When YNbS4 [I41/a] is calculated with TM, the calculated band gap is 1.0 eV. We ran DFT-LDA on LaCoIn5 [P4/mmm] and found that its density of states within about 0.2 eV of the Fermi level is 0.432 states/eV per atom. When Cd$_{3}$Mg$_{2}$Se$_{5}$ [No. 119] is calculated with HSE, the calculated band gap is 2.2 eV. When AgAsO$_{3}$ [No. 12] is calculated with HSE, the mean electron effective mass is 0.31 m_e. We ran GGA-PBEsol on AlBaIn$_{3}$ [No. 107] (keeping the BaMgIn$_{3}$ lattice) and found that its phonon-limited resistivity at 300 K is 24 μΩ cm. When CoSn2 [Fm-3m] (+0.5% biaxial strain in the (001) plane) is calculated with MACE-MPA-0 (machine-learned potential), the volume is 20 Å³/atom. As measured, unstrained CoSn2 (I4/mcm) has a volume of 18.42 Å³/atom (diffraction). We ran HSE06+D3 on As$_{2}$F$_{2}$O$_{6}$Zr [No. 164] (remark: without LO-TO splitting) and found that its highest zone-center phonon frequency is 1047 cm-1. We ran GFN1-xTB (tight binding) on SnSi7 [Cm] (+1.6% biaxial strain in the (001) plane) and found that its volume is 23 Å³/atom. When AlCuIr$_{2}$ [No. 225] is calculated with GGA-PBEsol, the formation energy is -0.3 eV/atom. When Ba$_{2}$NbO$_{6}$Zr [No. 225] (P = 2 GPa) is calculated with GGA-PBEsol, the density of states within about 0.2 eV of the Fermi level is 0.203 states/eV per atom. We ran HSE on Al$_{5}$As$_{2}$Ga$_{2}$Sb$_{5}$ [No. 160] and found that its formation energy is -0.3 eV/atom. When CoLaNiP$_{2}$ [No. 119] (biaxially strained by +2% in the (001) plane) is calculated with GGA-PBEsol, the net magnetic moment is 0.2 μB/atom. When BiCl$_{6}$Cs$_{2}$Li [No. 225] is calculated with GGA-PBEsol, the lowest optical phonon at the zone centre (negative if imaginary) is 25.37 cm⁻¹. We ran AM05 on Ag$_{5}$Cu [No. 47] and found that its density of states within about 0.2 eV of the Fermi level is 0.270 states/eV per atom. When Ga2Al2S2TeSe3 [P1] is calculated with r²SCAN, the mean electronic relative permittivity is 5.972 and the long-wavelength refractive index (mean over directions) is 2.444. When AuCuZr$_{2}$ [No. 139] is calculated with r²SCAN, the volume is 18 Å³/atom. We ran PET-MAD-S 1.6 (machine-learned potential) on PtSrZn [No. 129] and found that its volume is 23 Å³/atom. We ran r²SCAN on TaNbSiC3 [P3m1] (remark: without LO-TO splitting) and found that its highest zone-center phonon frequency is 731 cm-1. When Ga3BP4 [R3m] is calculated with HSE, the calculated band gap is 1.6 eV. We ran mBJ on FrK$_{2}$O$_{4}$Ta [No. 121] and found that its calculated band gap is 6.1 eV. We ran GGA-PBEsol on Br$_{6}$Cu$_{2}$Hf [No. 148] and found that its elastic constant C44 is 5.75 GPa, its Poisson's ratio (Hill average) is 0.293, its longitudinal speed of sound in a polycrystal is 2.326 km/s, its transverse speed of sound in a polycrystal is 1.258 km/s and its elastic Debye temperature is 140.6 K. When Ge$_{2}$LaMn$_{2}$N [No. 65] ((001)-plane biaxial strain: +2%, cell clamped out of plane) is calculated with PET-OMat-S (machine-learned potential), the highest zone-centre vibration of the computed cell is 392.0 cm⁻¹, the energy relative to the unstrained cell is 10.89 meV/atom and the mean in-plane stress, positive in tension is 5.455 GPa. When MgTe$_{2}$Zn [No. 115] is calculated with GGA-PBEsol, the calculated smallest direct gap is 1.529 eV. We ran HSE on FeGa$_{5}$Hf [No. 123] (ε_[100] = -3.6%, uniaxial) and found that its calculated band gap is 0.0 eV.